Simulation summary

We ran RPBE on tetragonal Th5OsPt4 (I4/m, no. 87) (compare: mixture) and found that its volume in RPBE is 26.36 Å³ per atom and its formation energy in RPBE is -1.055 eV per atom.
When tetragonal Zr4CuP (P4/mcc, no. 124) (compare: mixture) is calculated with RPBE, the volume in RPBE is 19.34 Å³ per atom and the formation energy in RPBE is -0.560 eV per atom.
When orthorhombic Sr2Zn2Al (Immm, no. 71) (compare: elements) is calculated with RPBE, the volume in RPBE is 28.20 Å³ per atom and the formation energy in RPBE is -0.224 eV per atom.
When MnFe2Co3 (P4/mmm) (compare: elements) is calculated with RPBE, the volume in RPBE is 12.02 Å³ per atom, the formation energy in RPBE is -0.097 eV per atom and the largest moment on an atom in RPBE is 3.18 μB.
When monoclinic CoGe (compare: structure) is calculated with RPBE, the volume in RPBE is 13.70 Å³ per atom and the formation energy in RPBE is -0.157 eV per atom.
When tetragonal V5Ge3 (I4/mcm, no. 140) (compare: elements) is calculated with RPBE, the volume in RPBE is 14.18 Å³ per atom, the formation energy in RPBE is -0.348 eV per atom and the largest moment on an atom in RPBE is 0.00 μB. Experiment gives V5Ge3 (I4/mcm) a formation enthalpy of -331.8 kJ/mol (tetragonal, 298 K). Experiment gives V5Ge3 (P63/mcm) a volume of 14.23 Å³/atom (diffraction).
When orthorhombic V3CAs (Cmcm, no. 63) (compare: mixture) is calculated with RPBE, the volume in RPBE is 12.40 Å³ per atom and the formation energy in RPBE is -0.482 eV per atom. When it is measured, the volume is 12.21 Å³/atom (diffraction).
When Cu4Hg8Ga3RhS16 (I-4) (compare: elements) is calculated with RPBE, the volume in RPBE is 23.58 Å³ per atom, the formation energy in RPBE is -0.185 eV per atom and the largest moment on an atom in RPBE is 0.00 μB.
When tetragonal FeCuAl (P4/nmm, no. 129) (compare: mixture) is calculated with RPBE, the volume in RPBE is 12.86 Å³ per atom, the formation energy in RPBE is -0.213 eV per atom and the largest moment on an atom in RPBE is 2.18 μB.
We ran RPBE on orthorhombic MnAl6 (compare: mixture) and found that its volume in RPBE is 15.65 Å³ per atom, its formation energy in RPBE is -0.160 eV per atom and its largest moment on an atom in RPBE is 0.00 μB. As measured, it has a formation enthalpy of -21.6 kcal/mol, or -0.134 eV/atom (298 K).
We ran RPBE on HfAu2 (I4/mmm) (compare: elements) and found that its volume in RPBE is 19.19 Å³ per atom, its formation energy in RPBE is -0.543 eV per atom and its largest moment on an atom in RPBE is 0.00 μB.
When orthorhombic Ba3Ge5 (Cmcm, no. 63) (compare: mixture) is calculated with RPBE, the volume in RPBE is 30.71 Å³ per atom and the formation energy in RPBE is -0.535 eV per atom.
When orthorhombic Ti6NbRh5 (Immm, no. 71) (compare: mixture) is calculated with RPBE, the volume in RPBE is 15.57 Å³ per atom and the formation energy in RPBE is -0.669 eV per atom.
We ran RPBE on tetragonal BaPd2P4 (I4/mmm, no. 139) (compare: mixture) and found that its volume in RPBE is 20.82 Å³ per atom and its formation energy in RPBE is -0.653 eV per atom.
When orthorhombic LaSn2 (Cmmm, no. 65) (compare: mixture) is calculated with RPBE, the volume in RPBE is 30.28 Å³ per atom and the formation energy in RPBE is -0.630 eV per atom.
When Zr3AlC2 MAX phase (compare: mixture) is calculated with RPBE, the volume in RPBE is 16.29 Å³ per atom and the formation energy in RPBE is -0.736 eV per atom.
We ran RPBE on hexagonal Sr3Ca2Bi3 (P6_3/mcm, no. 193) (compare: mixture) and found that its volume in RPBE is 37.92 Å³ per atom, its formation energy in RPBE is -0.839 eV per atom and its largest moment on an atom in RPBE is 0.06 μB.
When Ca3Rh4Ga4 (I-43m) (compare: mixture) is calculated with RPBE, the volume in RPBE is 21.03 Å³ per atom and the formation energy in RPBE is -0.651 eV per atom.
When L21 CuAuZn2 (compare: structure) is calculated with RPBE, the volume in RPBE is 15.22 Å³ per atom and the formation energy in RPBE is -0.146 eV per atom. Measurements on it find a volume of 14.38 Å³/atom (diffraction).
When hexagonal Ni2In (P6_3/mmc, no. 194) (compare: mixture) is calculated with RPBE, the volume in RPBE is 14.59 Å³ per atom and the formation energy in RPBE is -0.001 eV per atom. Experimentally, Ni2In (P63/mmc) has a volume of 13.56 Å³/atom (diffraction).
We ran RPBE on TaGe (P213) (compare: mixture) and found that its volume in RPBE is 17.25 Å³ per atom and its formation energy in RPBE is -0.271 eV per atom.
We ran RPBE on tetragonal PrNb2Ir2 (I4/mmm, no. 139) (compare: mixture) (remark: 4f levels left out) and found that its volume in RPBE is 21.61 Å³ per atom and its formation energy in RPBE is -0.558 eV per atom.
We ran RPBE on C16 Zr2Ni (I4/mcm, no. 140) (compare: mixture) and found that its volume in RPBE is 18.92 Å³ per atom and its formation energy in RPBE is -0.323 eV per atom. As measured, it has a volume of 18.32 Å³/atom (diffraction) and a formation enthalpy of -112 kJ/mol, or -0.386 eV/atom (powder, calorimetry).
We ran RPBE on hexagonal Sr2Mg12Pt7 (P-6, no. 174) (compare: mixture) and found that its volume in RPBE is 21.15 Å³ per atom and its formation energy in RPBE is -0.714 eV per atom.
When L21 LaCu2In (compare: mixture) is calculated with RPBE, the volume in RPBE is 21.30 Å³ per atom and the formation energy in RPBE is -0.279 eV per atom. When LaCu2In (Fm-3m) is measured, the volume is 20.14 Å³/atom (diffraction).
When monoclinic HfNb5C4 (C2/m, no. 12) (compare: mixture) is calculated with RPBE, the volume in RPBE is 13.62 Å³ per atom and the formation energy in RPBE is -0.536 eV per atom.
When LaCuGe2 (Cmcm) (compare: elements) is calculated with RPBE, the volume in RPBE is 21.03 Å³ per atom and the formation energy in RPBE is -0.604 eV per atom.
We ran RPBE on cubic TiTaRu2 (Fm-3m, no. 225) (compare: mixture) and found that its volume in RPBE is 15.59 Å³ per atom and its formation energy in RPBE is -0.539 eV per atom.
We ran RPBE on triclinic Lu7Nb8VC16 (P-1, no. 2) (compare: mixture) and found that its volume in RPBE is 12.50 Å³ per atom and its formation energy in RPBE is -0.445 eV per atom.